Within PBE0, full-Heusler Ru2TiGe is found to have a computed band gap Eg of 1.29 eV.

HgIn2Se4 (mercury indium selenide) (#82) was studied in BLYP, where its computed band gap Eg equals 0.54 eV. When it is measured, the band gap is 1.45 eV.

Tl2Hg3Se4 (#15) was studied in vdW-DF-cx, where its computed band gap Eg equals 0.86 eV. In experiments on it, the optical gap is 1.57 eV (at an unstated temperature).

BiCdO2Cl (#11) was studied in r²SCAN0, where its computed band gap Eg equals 5.15 eV.

Pb4V2O4(Se2O5)(SeO3)4 (#43) was studied in B3LYP, where its computed band gap Eg equals 4.09 eV.

Within PBE0, double perovskite Ca2AlTaO6 is found to have a computed band gap Eg of 6.69 eV.

Within HSE06+D3, sillenite Bi12GeO20 is found to have a computed band gap Eg of 3.60 eV. Measurements on it find an optical gap of 3.0 eV (absorption edge, approximate).

Within revPBE, ceria (CeO2) (Fm-3m) is found to have a computed band gap Eg of 1.85 eV. When it is measured, the band gap is 3.19 eV.

yellow-phase cesium tin iodide (r2SCAN+rVV10 optimized structure) was studied in B3LYP, where its computed band gap Eg equals 3.15 eV.

Within r²SCANh, tetragonal thallium indium diselenide (#140) (r2SCAN+rVV10 optimized structure) is found to have a computed band gap Eg of 1.36 eV. As measured, it has a band gap of 1.2 eV (indirect).

Within r²SCAN+D4, hexagonal lithium iodate is found to have a computed band gap Eg of 4.21 eV. As measured, it has a band gap of 4.37 eV (298 K).

Within revPBE+D3, rutile iron(II) fluoride (#136) (remark: D3 may have made this false) is found to have a computed band gap Eg of 0.54 eV.

NaInO2 (sodium indate) (#166) (structure relaxed at the r²SCAN level) was studied in an optimally tuned hybrid with spin-orbit coupling, where its computed band gap Eg equals 4.36 eV. Measurements on it find a band gap of 3.9 eV (powder).

Within RPBE, Be3Al2Si6O18 (P6/mcc) is found to have a computed band gap Eg of 5.31 eV. When it is measured, the band gap is 8.9 eV (single crystal, 300 K, estimate from VUV reflection and luminescence excitation spectra).

Within QSGW with the vertex, NaCl-type tin telluride (structure relaxed at the r²SCAN level) is found to have a computed band gap Eg of 0.36 eV. Experimentally, it has a band gap of 0.18 eV (NaCl type, 300 K).

Within r²SCANh, shcherbinaite (vanadium pentoxide) is found to have a computed band gap Eg of 3.16 eV. As measured, it has an optical gap of 2.3 eV (orthorhombic layered (Pmmn), single crystal, 300 K, transmission EELS).

chalcopyrite cadmium germanium phosphide (structure relaxed at the r²SCAN level) was studied in r²SCANh, where its computed band gap Eg equals 1.74 eV. Measurements on it find a band gap of 1.72 eV (chalcopyrite).

rock-salt NaF (Fm-3m) (on the r2SCAN structure) was studied in CAM-B3LYP, where its computed band gap Eg equals 11.83 eV. When it is measured, the band gap is 11.5 eV.

Within PBEsol, Ba2YInTe5 (Cmc21) is found to have a computed band gap Eg of 0.62 eV. When Ba2YInTe5 (Cmc21) is measured, the band gap is 1.36 eV (powder, diffuse reflectance).

Within B3LYP, orthorhombic perovskite samarium scandate (structure relaxed at the r²SCAN level) (remark: 4f levels left out) is found to have a computed band gap Eg of 6.50 eV. Experimentally, SmScO3 (Pnma) has a band gap of 5.55 eV (film, ellipsometry).

Within HSE06, zinc-blende indium phosphide (#216) is found to have a computed band gap Eg of 1.37 eV. Experimentally, it has a band gap of 1.34 eV (zinc blende, 300 K).

α-BaZn2As2 (Pnma) (on the r2SCAN structure) was studied in G0W0@r²SCAN, where its computed band gap Eg equals 0.95 eV. When BaZn2As2 (tetragonal ThCr2Si2-type (beta), I4/mmm) is measured, the band gap is 0.23 eV (ceramic, four-probe dc conductivity).

Within GLLB-SC, β-cadmium tellurite (#62) (structure relaxed at the r²SCAN level) is found to have a computed band gap Eg of 4.36 eV. As measured, CdTeO3 (phase not stated) has a band gap of 3.9 eV (direct).

Within HSE06 with spin-orbit coupling, RbAuI3 (C2/m) (on the r2SCAN+rVV10 structure) is found to have a computed band gap Eg of 0.78 eV. When RbAuI3 (C2/m) is measured, the band gap is 1.11 eV (distorted double perovskite, monoclinic, powder absorption spectroscopy).

Within G0W0@r²SCAN, demicheleite-(Br) (bismuth sulfobromide) (#62) (r2SCAN+rVV10 optimized structure) is found to have a computed band gap Eg of 2.93 eV. When it is measured, the optical gap is 1.96 eV (optical absorption).

half-Heusler hafnium nickel tin (#216) was studied in LDA, where its computed band gap Eg equals 0.42 eV. As measured, HfNiSn (F-43m) has a band gap of 0.49 eV (roughly, above 200 K, from the activation of conduction, on a single crystal).

Ba4B11O20F (#36) was studied in HSE06+D3, where its computed band gap Eg equals 6.81 eV.

Within HSE06, corrected for spin-orbit coupling, Ba3ZnSb2O9 (#194) is found to have a computed band gap Eg of 4.22 eV.

Li2In2GeS6 (#9) (structure relaxed at the r²SCAN level) was studied in G0W0@r²SCAN, where its computed band gap Eg equals 3.80 eV. In experiments on Li2In2GeS6 (Cc), the band gap is 3.45 eV.

CsSbS2 (#14) was studied in r²SCANh, where its computed band gap Eg equals 2.69 eV.

Within MS2, hexagonal perovskite Ba5Nb4O15 is found to have a computed band gap Eg of 3.01 eV. Measurements on Ba5Nb4O15 (P-3m1) find a band gap of 3.85 eV (layered perovskite).

BaFe12O19 (barium hexaferrite) (#194) was studied in revPBE, where its computed band gap Eg equals 0.09 eV.